First-principles data

Crystal, Space group, System, measured, Functional, Remark, Result
Ag2Cd, I4/mmm, -, -, WC, -, "near-Fermi-level density of states (DOS, window half-width ≈ 0.2 eV) 0.285 states/eV per atom"
CdZnF₄, "I4₁/a, #88", -, -, PET-OMat-S (machine-learned potential), -, bulk modulus 74 GPa
GaAl₃N₄, "P4̄3m, #215", -, "Al0.75Ga0.25N (alloy, wurtzite, P63mc): band gap = 5.25 eV (film, 300 K, deep-UV photoluminescence)", revPBE, -, "calculated direct gap Eg,dir 3.386 eV"
cinnabar HgTe, -, -, -, PET-MAD-S 1.6 (machine-learned potential), -, structural energy difference relative to the P3221 form 1.25 meV atom⁻¹
GeBiSbTe₄, "R3m, #160", -, -, optB88-vdW, -, E_form -0.02 eV/atom
Bi₂Te₂Se, "R3m, #160", -0.8% [11̄00] uniaxial strain, "unstrained Bi2Te2Se (kawazulite, R-3m): density = 8.08 g/cm³ (calculated from X-ray cell)", PBE+D3(BJ), -, a 4.285 Å; unit-cell edge length c 29.62 Å; ρ_calc 7.916 g/cm³; mean nearest-neighbour distance 3.017 Å; minimum distance from Bi to its nearest neighbors 2.900 Å; largest Bi–ligand distance in the first coordination shell 3.263 Å
AlSc₄N₅, "R3̄m, #166", -, -, PET-OMAD-S (machine-learned potential), -, bulk modulus 208 GPa
W3MoO12, P4, -, -, PBEsol, doubtful, mh* (harmonic average over directions) 1.790 m_0
WP, "P6̄m2, #187", -, -, PBEsol, -, "near-Fermi-level density of states (DOS, window half-width ≈ 0.2 eV) 0.372 states/eV per atom; mean carrier speed at the Fermi energy 6.964 10⁵ m/s; G_VRH 150.0 GPa; Young's modulus (Voigt–Reuss–Hill average) 377.0 GPa; elastic constant C11 392.5 GPa; elastic constant C12 147.7 GPa"
TiO2, P3221, -, "TiO2 (P42/mnm): Poisson's ratio = 0.28 (296 K, purity 99.6%, sample density 4.01 g/cm3), longitudinal speed of sound = 9.26 km/s (Voigt-Reuss-Hill average of measured elastic constants); TiO2 (phase not stated): Young's modulus = 280 GPa (typical, dense ceramic); TiO2 (rutile, P42/mnm): shear modulus = 112.4 GPa (ultrasonic)", GFN1-xTB (tight binding), -, G_VRH 11.75 GPa; Young's modulus (Voigt–Reuss–Hill average) 33.04 GPa; structural energy difference relative to the C2/c form 43.61 meV atom⁻¹; Poisson's ratio (Voigt–Reuss–Hill average) 0.406; polycrystalline P-wave velocity 5.346 km s⁻¹
HfZrO₄, "P4̄m2, #115", -1% [001] uniaxial strain, -, B3LYP, -, "calculated direct gap Eg,dir 6.255 eV"
hexagonal InGaO₃, -, -, "InGaO3 (β-Ga2O3 type, C2/m): band gap = 3.3 eV (approximate)", HSE06, -, "calculated direct gap Eg,dir 3.463 eV"
FePtPdNi, "Pmmm, #47", (010) plane strained biaxially by -1.2%, -, EAM (force field), -, energy relative to the unstrained structure 2.163 meV atom⁻¹; direction-averaged in-plane stress σip (positive for tension) -2.297 GPa
TiTe₂, -, 2D form, -, PBE, -, wavenumber of the lowest-lying optical phonon at the Brillouin zone centre (negative if imaginary) 92.07 cm-1
AgCu₅AlSn, "R3m, #160", -, -, PET-OMat-S (machine-learned potential), -, elastic constant C11 182.2 GPa; elastic constant C12 82.51 GPa; elastic constant C13 79.24 GPa; elastic constant C33 104.1 GPa; elastic constant C44 22.96 GPa
InAl₄P₂As₃, "R3m, #160", "[0001] axis strained by +2%, remaining dimensions unchanged", -, GFN1-xTB (tight binding), -, energy relative to the unstrained structure 3.345 meV atom⁻¹; longitudinal stress in uniaxial tension (+) or compression (−) 2.340 GPa
Ti₂CSi, "R3̄m, #166", (101̄0) plane strained biaxially by +0.75%, -, MACE-MPA-0 (machine-learned potential), -, cell volume per atom 13.2 Å³/atom
InGa3PAs3, Pm, -2.25% uniaxial strain along [010], -, MACE-MPA-0+D3(BJ) (machine-learned potential), -, cell volume per atom 23.4 Å³/atom
Sn2Si3C5, Cm, -1.2% uniaxial strain along [010], -, PBE, -, largest C–ligand distance in the first coordination shell 2.199 Å; avg. transverse strain εT 0.212 %
4H-Ge, -, (0001) plane strained biaxially by +1%, -, PBEsol, -, out-of-plane strain normal to (0001) -0.474 %
AuBr, -, "2D form, ε_biax = -1% in plane", -, r²SCAN, -, energy relative to the unstrained structure 0.685 meV atom⁻¹; mean normal membrane stress (tension positive) -0.226 N/m
MgSnO₂, "P4/nmm, #129", -, -, r2SCAN+D3(BJ)-ATM, -, E_form -1.97 eV/atom
BaSrTa₂O₆, "P4/mmm, #123", -, -, MACE-MPA-0 (machine-learned potential), -, cell volume per atom 13.7 Å³/atom
Hf₂Zr₃O₁₀, "I4/mmm, #139", (001) plane strained biaxially by -1%, -, PBE, -, calculated VBM–CBM gap 3.29 eV